1. caesium hydrogen sulfate [P21/c], (1 0 0) surface plane, terminated by O over H, from the bulk band edges: HSE06 ionization potential 8.25 eV
2. rock-salt silver(I) chloride, (3 1 1) surface plane, terminated by a half layer of Cl over Ag, from the bulk band edges: r²SCAN ionization potential 5.99 eV [measured: AgCl (Fm-3m): ionisation energy = 6 eV (photoemission threshold)]
3. Ca3Cu2Zn2P4 [P-3m1], (0001) surface plane, terminated by Zn over P, from the bulk band edges: HSE06 ionization potential 3.83 eV
4. C13H14Cl2N2Zn [P21/m], (1 0 0) surface plane, terminated by Cl (out of C2Cl) over Cl, ZnH2, 2 H, C2H2, N2H2, 2 C (out of C2Cl) and 2 H, from the bulk band edges: HSE06 ionization potential 8.45 eV
5. neodymium(III) perchlorate [P63/m], (10-11) surface plane, terminated by O (out of 4 O) over O (out of ClO), O (out of ClO), Cl (out of ClO), O, Cl (out of ClO), 3 O (out of 4 O) and O, from the bulk band edges: r²SCAN (remark: 4f levels left out) ionization potential 9.29 eV
6. Pb3SnTe4 [P4/mmm], (0 0 1) surface plane, terminated by PbTe over PbTe and PbTe, from the bulk band edges: HSE06 ionization potential 4.24 eV
7. wadeite-type Rb2TiSi3O9, (10-10) surface plane, terminated by a half layer of O over O, from the bulk band edges: HSE06 ionization potential 7.26 eV
8. Sb2Se3 [P21/c], (11-2) surface, ending in Se over Se (out of SbSe), half a plane of Se, Sb (out of SbSe) and Sb, from the bulk band edges: r2SCAN+rVV10 ionization potential 5.74 eV [measured: Sb2Se3 (orthorhombic, Pbnm setting, Pnma): ionisation energy = 5.13 eV ((100) face, XPS valence band edge and secondary electron cut-off)]
9. MgAlF5 [Immm], (1 0 1) surface plane, terminated by a half layer of AlF2 over F, from the bulk band edges: r²SCAN ionization potential 9.69 eV
10. double perovskite strontium yttrium ruthenate, (0 1 0) surface plane, terminated by O over O and Sr, from the bulk band edges: r²SCAN ionization potential 5.56 eV
11. Ca2Fe7O11 [C2/m], (1 1 0) surface plane, terminated by O (out of FeO2) over Fe, from the bulk band edges: r²SCAN ionization potential 3.74 eV
12. LiWSbO6 [Pbcn], (110) surface, ending in LiO over O, from the bulk band edges: r²SCAN ionization potential 7.85 eV
13. K2SrP4O12 [I-4], (1 0 0) surface plane, terminated by O over a half layer of O, P, 3 O, P and O, from the bulk band edges: HSE06 ionization potential 10.40 eV
14. fluoro-tremolite Ca2Mg5Si8O22F2, (1 0 0) surface plane, terminated by 2 O over 5 O, 4 Si and 4 O, from the bulk band edges: r²SCAN ionization potential 9.47 eV
15. ordered Mg0.25Cd0.75Te [P-43m], (2 1 0) surface plane, terminated by Cd (out of MgCd) over a half layer of Te, a half layer of Cd and 2 Te, from the bulk band edges: HSE06 ionization potential 5.68 eV
16. BaSrZn2O2Se2 [P3m1], (11-20) surface, ending in BaSrZn2O2Se2 over BaSrZn2O2Se2, from the bulk band edges: HSE06 ionization potential 4.90 eV